rhombohedral lithium tetrafluoroantimonate(III) (LiSbF4) (space group No. 166) | PBE | formation energy from the elements: -2.38 eV per atom
trigonal Cd8SSe4Te3 (space group No. 156), -1% isotropic strain within the (0001) plane | Stillinger-Weber (force field) | volume: 29.1 A^3/atom
orthorhombic Mn2Fe3 intermetallic (space group No. 69), [010] axis strained uniaxially by +1.2% | PBEsol | DOS within ~0.2 eV of EF: 1.316 states/eV per atom | spin polarisation of the electronic states near the Fermi level: 48.40 % | max. atomic spin moment ms: 2.228 μ_B | strain energy: 1.326 meV per atom | stress along the uniaxial loading direction (positive for tension): 3.296 GPa
InGa3P4 (space group Cm) | PBEsol | electron effective mass: 0.11 m₀
SnSi7 (space group Amm2), +2% biaxial strain in the (001) plane, other dimensions held | GFN1-xTB (tight binding) | strain energy: 9.483 meV per atom | half-trace of the in-plane stress tensor (compression negative): 3.087 GPa
wurtzite ZnSe (space group P63mc) | HSE06@PBE | theoretical bandgap: 2.34 eV; vs lab value: band gap = 2.8 eV (wurtzite, 300 K, direct)
orthorhombic GeSi2O6 (space group No. 21) | PBE (remark: doubtful) | directional harmonic mean hole mass ⟨1/mh*⟩⁻¹: 3.040 m₀
SrGe6N8 (space group Imm2) | r2SCAN | mass density: 5.163 g/cm^3 | mean nearest-neighbour (NN) spacing: 1.884 angstrom | unit-cell edge length a: 8.282 angstrom | lattice parameter b: 9.705 angstrom | c-axis lattice parameter: 5.085 angstrom | mean first-shell distance at the Ge site: 1.849 angstrom
rhombohedral indium gallium aluminum oxide InGaAl2O6 (space group No. 146), -0.5% isotropic strain within the (0001) plane | PBE | out-of-plane strain normal to (0001): 0.320 %
AlTaO4 (space group P-4m2) | GW (G0W0 from PBE) | theoretical bandgap: 4.63 eV
trigonal Mg3SiGe2N6 (space group No. 157), 67% unlike-species pairs, P31m ordering | PET-OMat-S (machine-learned potential) | volume: 11.9 A^3/atom
MoTaS2Se2 (space group P-6m2) | PBE | DOS at EF: 0.464 states/eV per atom
orthorhombic GeZnO2 (space group No. 26) | r²SCAN+rVV10 (remark: doubtful) | electron effective mass: 0.76 m₀
cubic strontium difluoride (space group No. 225) | PBE (remark: doubtful) | directional harmonic mean hole mass ⟨1/mh*⟩⁻¹: 2.187 m₀
rhombohedral Al2SnGeO6 (space group No. 146) | PBEsol | directional harmonic mean hole mass ⟨1/mh*⟩⁻¹: 1.553 m₀
tetragonal RuIrCuNi intermetallic (space group No. 99) | PBEsol | min. optical phonon freq. at Γ (imag. as negative): 135.5 cm-1
Sr2ZrSnO6 (space group I4/m), +2% biaxial strain in the (110) plane, other dimensions held | PBE | strain energy: 11.66 meV per atom | half-trace of the in-plane stress tensor (compression negative): 6.271 GPa
ZrSiC2 (space group P63mc), -0.75% uniaxial strain along [0001] | optB88-vdW | directional harmonic mean hole mass ⟨1/mh*⟩⁻¹: 0.680 m₀
rhombohedral SiC3 (space group No. 160), +0.75% isotropic strain within the (0001) plane | PBE0@PBE | theoretical lowest direct band-gap energy E_dir: 4.902 eV
rhombohedral cobalt nickel silicide CoNi3Si8 (space group No. 166) | SCAN | volume: 12.7 A^3/atom
hexagonal yttrium monoantimonide (YSb) (space group No. 194) | PET-OMat-S (machine-learned potential) | elastic Debye temperature θD: 261.2 K
trigonal strontium zinc nitride SrZn2N2 (space group No. 164) | HSE06 | theoretical bandgap: 1.63 eV; vs lab value: band gap = 1.6 eV (powder)
CdMnTe2 (space group Cm), +2.4% uniaxial strain along [010] | PBEsol | unit-cell edge length a: 7.605 angstrom | lattice parameter b: 4.626 angstrom | c-axis lattice parameter: 7.641 angstrom | mass density: 5.502 g/cm^3 | mean nearest-neighbour (NN) spacing: 2.706 angstrom | distance from manganese to the closest atom in its first coordination shell: 2.676 angstrom
HfZrSe2Te2, sheet, -2% uniaxial strain along a shortest lattice vector | PET-MAD-S 1.6 (machine-learned potential) | strain energy: 2.793 meV per atom | in-plane uniaxial stress (+ tensile, − compressive): -1.036 N/m